Q: What does MACE-MPA-0 (machine-learned potential) give for a neutral vacancy on the N sublattice (next to 4 Ge) in ordered Ge2.5Si0.5N4 (space group R-3m) (28-atom cell, from the pure elements)?
A: The formation energy E_f is 2.26 eV.

Q: What does HSE06@PBE give for ZrGeTe4(110) (space group Cmc21) (3.8 Å film)?
A: The ionization potential is 5.44 eV.

Q: What does r²SCANh give for Na3ScCl6 (space group P21/c)?
A: The calculated width of the largest electronic gap close to E_F is 5.417 eV and the calculated E_gap (HOMO-LUMO) is 5.417 eV.

Task: estimate the DFT (PBE) result for a neutral Te vacancy (site 3 of 3) in SnGe2Te3 (space group Cm) (24-atom cell).
Answer: average outward breathing displacement of the defect's nearest neighbours -0.147 Å and largest displacement magnitude among host-lattice atoms 0.493 Å

Q: What does PBE0@PBE give for ferroelectric LiTaO3 (space group R3c)?
A: The calculated direct gap E_g,dir is 6.356 eV.
When it is measured, the smallest direct gap is 4.9 eV (298 K).

Q: What does r2SCAN meta-GGA give for Cu3Sn (space group P63/mmc)?
A: The average volume per atom is 14.1 Å³/atom.
When Cu3Sn (Cmcm) is measured, the volume is 14.29 Å³/atom (293 K, diffraction).

Task: estimate the DFT (PBEsol) result for Ti4C3N(11-20) (space group R-3m) (7.6 Å film).
Answer: surface energy σ 3.74 J/m2

Q: What does HSE06+D3(BJ) give for HgCd2S2Se (space group P3m1)?
A: The calculated band-gap energy is 1.17 eV.